Simulation summary

intermetallic Co2NiIn (I4/mmm, No. 139) by PET-OMat-S (machine-learned potential) → E_f 0.15 eV/atom
cesium copper indium chloride (Cs2CuInCl6) (P-3m1, No. 164) by PET-OMAD-S (machine-learned potential) → E_f -1.40 eV/atom
Au2GeS4Zn (I-42m, No. 121) by GGA-PBEsol → E_f -0.23 eV/atom
HfZrH4 (Imma) by PET-MAD-S 1.6 (machine-learned potential) (remark: doubtful: it relaxed to a cell whose proportions differ from the given one's by over 8%) → E_f -0.56 eV/atom
SeTeW (P6_3mc, No. 186) by DFT-LDA (remark: doubtful: it includes the strain energy of another functional's geometry) → E_f -0.33 eV/atom
TaVSe5 (I4mm) by GGA-PBE → E_f -0.24 eV/atom
LaAlO3 (Cmcm) by MACE-MPA-0+D3(BJ) (machine-learned potential) → E_f -3.52 eV/atom [lab value: La2Al2O6 (R-3c): formation enthalpy = -3588 kJ/mol (298 K)]
lutetium ruthenium cobalt carbide (Lu2RuCoC2) (Pmmm, No. 47) by GGA-PBEsol (remark: doubtful) → E_f -0.34 eV/atom
MoS2Se6W3 (Pm, No. 6) by GGA-PBE (remark: doubtful: it includes the strain energy of another functional's geometry) → E_f -0.59 eV/atom
In4GaAs5 (Imm2) by DFT-LDA (remark: doubtful: it includes the strain energy of another functional's geometry) → E_f -0.22 eV/atom
potassium aluminum hafnium oxide (KAlHf2O6) (P4/mmm, No. 123) by GGA-PBEsol → E_f -2.55 eV/atom
ordered In0.5Al0.5N (Cm, No. 8) by AM05 (remark: doubtful: it includes the strain energy of another functional's geometry) → E_f -0.58 eV/atom
titanium tantalum silicide (TiTaSi2) (Pm, No. 6) by r²SCAN+SOC (remark: doubtful: it includes the strain energy of another functional's geometry) → E_f -0.38 eV/atom
copper chloride (CuCl2) (Fm-3m, No. 225) by MACE-MPA-0 (machine-learned potential) (remark: doubtful: it includes the strain energy of another functional's geometry) → E_f -0.17 eV/atom [lab value: CuCl2 (C2/m): formation enthalpy = -220.1 kJ/mol (298 K)]
manganese arsenide (MnAs) (Pnma, No. 62) by PET-OMat-S (machine-learned potential) → E_f -0.29 eV/atom [lab value: MnAs (P63/mmc): formation enthalpy = -59 kJ/mol (single crystal, 298.15 K)]
magnesium titanium oxide (MgTiO3) (C2/c, No. 15) by MACE-MPA-0 (machine-learned potential) → E_f -3.03 eV/atom [lab value: MgTiO3 (R-3): formation enthalpy = -1570 kJ/mol (298 K, Kubaschewski's thermochemical tables)]
intermetallic CoFe (R-3m, No. 166) by r²SCAN (remark: doubtful: it includes the strain energy of another functional's geometry) → E_f 0.02 eV/atom
Ni5AuZn6 (Pmmm) by AM05 (remark: doubtful: it includes the strain energy of another functional's geometry) → E_f -0.26 eV/atom
La2Na2O3Se (Imm2, No. 44) by MACE-MPA-0 (machine-learned potential) → E_f -2.45 eV/atom
strontium bismuth tantalum oxide (Sr2BiTaO6) (R-3, No. 148) by SevenNet-l3i5 (machine-learned potential) → E_f -2.55 eV/atom
vanadium cobalt palladium silicide (VCo2PdSi2) (P2_1/m, No. 11) by GGA-PBE → E_f -0.49 eV/atom
Cd2HgS2Se (Cm, No. 8) by GGA-PBE → E_f -0.46 eV/atom
L10 MnNi by GGA-PBE → E_f -0.04 eV/atom
ordered Si0.5Sn0.5 (P-3m1, No. 164) by GGA-PBE → E_f 0.20 eV/atom
cadmium cobalt oxide (CdCoO2) (Pmmm, No. 47) by GGA-PBE → E_f -0.64 eV/atom
Ba2TaRuO6 (P4/mmm) by r²SCAN → E_f -2.75 eV/atom
potassium lithium manganese fluoride (K2LiMnF6) (Fm-3m, No. 225) by LAK (remark: doubtful: it includes the strain energy of another functional's geometry) → E_f -3.16 eV/atom
cadmium mercury zinc telluride (CdHgZnTe3) (Cm, No. 8) by r²SCAN → E_f -0.43 eV/atom
bismuth nickel aluminum oxide (Bi2NiAlO6) (P4/mmm, No. 123) by GGA-PBE → E_f -1.42 eV/atom
B5P6Sc (Amm2, No. 38) by PET-OMAD-S (machine-learned potential) (remark: doubtful: it includes the strain energy of another functional's geometry) → E_f 0.18 eV/atom
calcium gold selenide (CaAu2Se4) (I4_1/a, No. 88) by MACE-MPA-0 (machine-learned potential) → E_f -0.56 eV/atom
scandium gallium aluminum nitride (Sc2GaAlN4) (Imm2, No. 44) by GGA-PBEsol → E_f -1.33 eV/atom